Computed values

GGA-PBE gives PtCu3 [Pm-3m] a mean atomic volume of 13 A^3/atom.
rigid-ion Morse (force field) predicts that MgZnO$_{2}$ [R$\bar{3}$m] (+1.5% biaxial strain in the (0001) plane) has a mean atomic volume of 9 A^3/atom.
revPBE gives AlH3 [R-3c] (+1.5% biaxial strain in the (0001) plane, other dimensions held) a calculated band gap of 2.6 eV. Experiment gives unstrained AlH3 (R-3c) an optical gap of 3.72 eV (powder, UV-vis diffuse reflectance absorption edge).
r²SCAN gives Ta2NbN3 [R32] a ΔE$_{f}$ of -1.4 eV per atom.
r²SCAN gives HfNbC$_{2}$ [P$\bar{6}$m2] an electronic DOS in a window of about ±0.2 eV centered on the Fermi energy of 0.573 states/eV per atom, an average electron speed at the Fermi level of 3.219 10⁵ m/s, a C$_{11}$ of 440.6 GPa, a C$_{12}$ of 129.1 GPa, a C$_{13}$ of 101.3 GPa and a C$_{33}$ of 660.1 GPa.
GGA-PBEsol predicts that Ag$_{2}$S [Pn$\bar{3}$m] has a C$_{11}$ of 53.61 GPa, a C$_{12}$ of 53.98 GPa and a C$_{44}$ of -1.58 GPa.
GGA-PBEsol predicts that rock-salt SrTe [Fm-3m] (+0.8% biaxial strain in the (001) plane) (remark: doubtful) has an electron effective mass of 0.34 m_0.
MACE-MPA-0 (machine-learned potential) gives NaCl-type ScSe a mean atomic volume of 20 A^3/atom. Experimentally, ScSe (Fm-3m) has a volume of 20.09 Å³/atom (diffraction).
PBEsol on HSE06 bands+SOC predicts that AlN (+1% biaxial strain in the (0001) plane) has an electron mobility (directional average, 300 K) of 757.3 cm2/V·s, a 300 K electron mobility averaged within the strain plane of 896.6 cm2/V·s, a cross-plane electron mobility (normal to the strained plane, 300 K) of 478.8 cm2/V·s, a μ$_{p}$ at room temperature (isotropic average) of 77.87 cm2/V·s, a mean mobility of holes parallel to the strained plane at room temperature of 33.77 cm2/V·s and a hole mobility μ$_{⊥}$ at room temperature (perpendicular to the strain plane) of 166.1 cm2/V·s. As measured, unstrained AlN (P63mc) has an electron mobility of 426 cm²/(V s) and a hole mobility of 14 cm²/(V s) (298 K).
GGA-PBEsol predicts that Sc2YN3 [I4/mmm] has a bulk modulus B$_{0}$ of 191 GPa.
r²SCAN predicts that hcp La [P63/mmc] (at 8 GPa) has an average electron speed at the Fermi level of 4.522 10⁵ m/s, a polarization-averaged intraband plasma energy of 6.579 eV, a Drude ħω_p (ab-plane component) of 6.149 eV, a ħω_p,c of 7.364 eV, a (ρλ)_avg over directions of 6.946 10⁻¹⁶ Ω m² and a ρ$_{0λ}$ within the basal plane of 7.791 10⁻¹⁶ Ω m².
GGA-PBEsol predicts that TaVC [P3m1] has an intrinsic resistivity at 300 K of 25 μΩ cm.
HSE06@PBE predicts that cubic BN (at 10 GPa) has a calculated band gap of 5.9 eV. Experiment gives BN (zincblende, F-43m) at ambient pressure a band gap of 6.4 eV (300 K, indirect).
GGA-PBEsol gives Sc$_{2}$AlN$_{3}$ [I4/mmm] a unit-cell edge length a of 3.095 Å, a c-axis length of 12.96 Å, a density of 4.252 g/cm3, a mean nearest-neighbor separation of 2.092 Å, a shortest center-to-vertex distance in the Sc coordination polyhedron of 2.112 Å and a longest Sc bond length in the first coordination shell of 2.295 Å.
RPBE gives sphalerite (ZnS) a mean atomic volume of 21 A^3/atom. When it is measured, the volume is 19.78 Å³/atom (diffraction).
PBE+D3(BJ) gives ZrNCl [R$\bar{3}$m] a unit-cell edge length a of 3.602 Å, a c-axis length of 27.53 Å, a density of 4.533 g/cm3, a mean nearest-neighbor separation of 2.335 Å, a shortest center-to-vertex distance in the Cl coordination polyhedron of 2.749 Å and a longest Cl bond length in the first coordination shell of 3.064 Å. Experimentally, it has a = 3.605, c = 27.672 Å (single crystal, single-crystal X-ray diffraction).
HSE predicts that InBP$_{2}$ [P$\bar{4}$m2] has a calculated band gap of 0.8 eV.
GGA-PBEsol predicts that delafossite CuGaO$_{2}$ [R$\bar{3}$m] (+1.2% biaxial strain in the (0001) plane) has an out-of-plane strain normal to (0001) of -0.517 %.
GGA-PBEsol gives Lu2InN3 [P-3m1] a bulk modulus B$_{0}$ of 183 GPa.
GGA-PBEsol gives ZrNbN [P3m1] a density of 7.530 g/cm3, a mean nearest-neighbor separation of 2.201 Å, a unit-cell edge length a of 3.167 Å, a c-axis length of 5.030 Å and an avg. NN distance at the Nb site (3 neighbors) of 2.182 Å.
GGA-PBEsol gives rock salt LaSb a C$_{44}$ of 17.99 GPa, a polycrystalline Poisson's ratio ν (Hill average) of 0.271, a longitudinal acoustic velocity (polycrystalline average) of 3.915 km/s, an isotropic aggregate V$_{S}$ of 2.195 km/s and a θ$_{D}$ from elastic constants of 225.4 K. In the lab, LaSb (Fm-3m) shows a Debye temperature of 190 K (NaCl type, single crystal).
GGA-PBEsol gives B$_{2}$AsSb [R3m] (+0.75% uniaxial strain along [0001]) a bulk modulus B$_{0}$ of 116 GPa.
GGA-PBEsol gives LiAgGe [P6$_{3}$/mmc] a ΔE$_{f}$ of -0.2 eV per atom.
GGA-PBEsol predicts that Ti4CN3 [Pm-3m] has an electronic DOS in a window of about ±0.2 eV centered on the Fermi energy of 0.348 states/eV per atom.
GGA-PBEsol predicts that tetragonal ordered In0.25Ga0.25Al0.5N [I-4] has a wavenumber of the lowest-lying optical phonon at the Brillouin zone centre (negative if imaginary) of 175.2 1/cm, a directionally averaged lattice thermal conductivity κ$_{L}$ at room temperature of 58.75 W/mK, a lattice thermal conductivity perpendicular to the c axis at room temperature of 60.44 W/mK, a κ$_{L}$ along the c axis at room temperature of 55.38 W/mK and a directionally averaged lattice thermal conductivity at room temperature without isotope scattering of 60.00 W/mK.
GGA-PBEsol predicts that CaPd$_{2}$P$_{2}$ [I4/mmm] has a bulk modulus B$_{0}$ of 128 GPa.
r²SCAN predicts that ZnAl [Fd$\bar{3}$m] (remark: doubtful) has an electronic DOS in a window of about ±0.2 eV centered on the Fermi energy of 0.339 states/eV per atom.
GGA-PBE predicts that AlSb (+3% biaxial strain in the (110) plane, other dimensions held) has a strain energy of 19.05 meV/atom and an average of the two in-plane principal stresses (tension taken as positive) of 3.170 GPa.
r²SCAN gives loellingite FeAs$_{2}$ (+1.5% uniaxial strain along [100]) an electron effective mass of 1.24 m_0.
GGA-PBEsol predicts that Ta2VB6 [R-3m] has a density of 10.16 g/cm3, a mean nearest-neighbor separation of 1.954 Å, a unit-cell edge length a of 5.292 Å, a c-axis length of 9.653 Å, a mean bond length at the Ta site for 12-fold coordination of 2.390 Å and a mean bond length at the V site for 12-fold coordination of 2.383 Å.
TPSS predicts that Sc$_{2}$GaN$_{3}$ [I4/mmm] has an electron effective mass of 0.25 m_0.
GGA-PBEsol predicts that YCu [Pm$\bar{3}$m] has a unit-cell edge length a of 3.424 Å, a density of 6.304 g/cm3, a mean nearest-neighbor separation of 2.966 Å and a mean bond length at the Y site for 8-fold coordination of 2.966 Å. Measurements on it find a = 3.477 Å (CsCl type).